{"compound": "BiInAg4", "space_group": "P-6m2", "method": "MACE-MPA-0 (machine-learned potential)", "mean atomic volume [Å³ per atom]": 21.6}
{"compound": "ordered Mg0.5Zn0.5Li3", "space_group": "P4/mmm", "method": "DFT-PBEsol", "mean atomic volume [Å³ per atom]": 17.8}
{"compound": "Sb2SeTe2", "space_group": "C2/m", "method": "DFT (LDA)", "mean atomic volume [Å³ per atom]": 28.9, "measured": "Sb2SeTe2 (R-3m): volume 30.32 Å³/atom (302 K, diffraction)"}
{"compound": "Bi2Sb2Se3Te3", "space_group": "R3m", "system": "+1% uniaxial strain along [1-100]", "method": "PBE+D3(BJ)", "mean atomic volume [Å³ per atom]": 29.9}
{"compound": "In2Ga3As5", "space_group": "R3m", "method": "GFN1-xTB (tight binding)", "mean atomic volume [Å³ per atom]": 24.9}
{"compound": "In3P2As", "space_group": "P3m1", "system": "-1.5% biaxial strain in the (0001) plane", "method": "SCAN", "mean atomic volume [Å³ per atom]": 25.8}
{"compound": "HgZnSe2", "space_group": "P3m1", "system": "P3m1 order with 12% unlike pairs", "method": "DFT-PBE", "mean atomic volume [Å³ per atom]": 27.1}
{"compound": "Pb3ZnSSe3", "space_group": "R3m", "method": "DFT-PBE", "mean atomic volume [Å³ per atom]": 32.6}
{"compound": "LaBa3Si8", "space_group": "Cmmm", "method": "SevenNet-l3i5 (machine-learned potential)", "mean atomic volume [Å³ per atom]": 24.4}
{"compound": "NiPtMnFe3", "space_group": "P4mm", "system": "-0.75% biaxial strain in the (001) plane", "method": "DFT-PBEsol", "remark": "doubtful", "mean atomic volume [Å³ per atom]": 11.5}
{"compound": "ordered Si0.125Ge0.875", "space_group": "Amm2", "system": "-1% uniaxial strain along [010]", "method": "PET-MAD-S 1.6 (machine-learned potential)", "mean atomic volume [Å³ per atom]": 22.4}
{"compound": "NiPtFeMn", "space_group": "Pmmm", "system": "-2.4% biaxial strain in the (001) plane", "method": "MACE-MPA-0 (machine-learned potential)", "mean atomic volume [Å³ per atom]": 12.8}
{"compound": "ordered WGe0.5Si1.5", "space_group": "Pm", "method": "DFT-r2SCAN", "mean atomic volume [Å³ per atom]": 13.8}
{"compound": "cuprite (cuprous oxide)", "method": "DFT-PBE", "mean atomic volume [Å³ per atom]": 13.2, "measured": "volume 12.97 Å³/atom (diffraction)"}
{"compound": "Sr2BiTaO6", "space_group": "Pmm2", "system": "at 6 GPa", "method": "vdW-DF2", "mean atomic volume [Å³ per atom]": 16.7}
{"compound": "ScAuCs2I6", "space_group": "P4/mmm", "method": "DFT-PBE", "mean atomic volume [Å³ per atom]": 44.2}
{"compound": "AlInO3", "space_group": "R32", "system": "-0.8% biaxial strain in the (11-20) plane", "method": "MACE-MPA-0 (machine-learned potential)", "mean atomic volume [Å³ per atom]": 10.7}
{"compound": "CsKH6SnO6", "space_group": "R3", "method": "DFT-PBEsol", "mean atomic volume [Å³ per atom]": 11.3}
{"compound": "V2MnCrO8", "space_group": "C2/m", "system": "-1% biaxial strain in the (001) plane", "method": "MACE-MPA-0 (machine-learned potential)", "mean atomic volume [Å³ per atom]": 12.5}
{"compound": "TaAl12", "space_group": "Im-3", "method": "DFT-PBEsol", "mean atomic volume [Å³ per atom]": 17.0}
{"compound": "AlCa3", "space_group": "Fm-3m", "method": "DFT (LDA)", "mean atomic volume [Å³ per atom]": 29.5}
{"compound": "zincblende zinc selenide", "space_group": "F-43m", "method": "DFT-PBEsol", "mean atomic volume [Å³ per atom]": 22.4, "measured": "volume 22.76 Å³/atom (diffraction)"}
{"compound": "ZrSi5C3Ge3", "space_group": "P3m1", "method": "DFT-PBEsol", "mean atomic volume [Å³ per atom]": 14.6}
{"compound": "YLaMgO4", "space_group": "I4mm", "method": "DFT-PBEsol", "mean atomic volume [Å³ per atom]": 12.6}